DFT results

Formula & Space group & Case & Functional & Remark & Result & experimental value \\
\hline
MgCdZn2Se4 & P3m1 & - & PBEsol & doubtful & static k value 9.7 & - \\
Sc$_{3}$As$_{2}$S & Immm, #71 & at 20 GPa & HSE06 & - & calculated bandgap 0.00 eV & - \\
SrAgO$_{2}$ & P4/mmm, #123 & +0.8% uniaxial strain along [001] & HSE06 & - & calculated bandgap 0.00 eV & - \\
lead(II) zirconate & R-3c, #167 & - & MACE-MPA-0+D3(BJ) (machine-learned potential) & - & cell volume per atom 14.4 Å3/atom & PbZrO3 (Pbam): volume 14.25 Å³/atom (300 K, diffraction) \\
Lu$_{3}$Pd$_{6}$AgAu$_{2}$ & C2/m, #12 & - & PBEsol & - & longitudinal wave speed c$_{L}$ in a polycrystal 4.138 km/s; transverse wave speed c$_{T}$ in a polycrystalline solid 2.129 km/s; θ$_{D}$ from elastic constants 277.3 K & - \\
Pd2AuSn2 & P-3m1 & - & BEEF-vdW & - & formation energy per atom -0.36 eV per atom & - \\
PdNiTe$_{4}$ & P2/m, #10 & - & LDA & - & cell volume per atom 22.4 Å3/atom & - \\
VGaO$_{2}$ & R-3m, #166 & - & PBEsol & - & minimum optical phonon frequency ω$_{min}$ at the Γ point (imaginary modes negative) 85.14 cm-1 & - \\